Computed values

With HSE, we obtain for Mg2Se4TeZn3 [Imm2, #44] (at 8 GPa) a calculated band gap of 2.64 eV.
With r²SCAN, we obtain for HfO4Zr [Cmmm, #65] (+1% biaxial strain in the (100) plane) a calculated band gap of 4.11 eV.
As measured, unstrained BrIn (Cmcm) has a band gap of 2.13 eV (single crystal, 2 K, wavelength-modulated absorption). With HSE, we obtain for BrIn [Cmcm, #63] (on the lattice of InI) a calculated band gap of 2.38 eV.
Calculations on Br2CdClK [P21/m, #11] with r²SCAN yield a calculated band gap of 3.63 eV.
With HSE, we obtain for Pb2S3TeZn2 [Pm, #6] (on the lattice of Pb2Cd2S3Te) a calculated band gap of 1.92 eV.
When unstrained B2Ti (P6/mmm) is measured, the band gap is 0 eV (a metal, no gap). Calculations on hexagonal B2Ti (+1.2% biaxial strain in the (10-10) plane) with HSEsol yield a calculated band gap of 0.00 eV.
With optPBE-vdW, we obtain for BaNi4Si4Sr3 [I4mm, #107] (+1.5% biaxial strain in the (100) plane) a calculated band gap of 0.00 eV.
With HSE, we obtain for BaO3W [Pm-3m, #221] a calculated band gap of 0.00 eV.
Calculations on BaCa3Te4 [P4/mmm, #123] with LDA yield a calculated band gap of 1.16 eV.
Experiment gives K2Se2Zn (Ibam) a band gap of 3.4 eV (powder, diffuse reflectance). With DD-RSH-CAM, we obtain for K2Se2Zn [Ibam, #72] a calculated band gap of 4.10 eV.
With HISS+SOC, we obtain for AsBa3Be3H3P2 [R3, #146] a calculated band gap of 2.32 eV.
With MVS, we obtain for Li3PTeSe3 [Cm] a calculated band gap of 2.16 eV.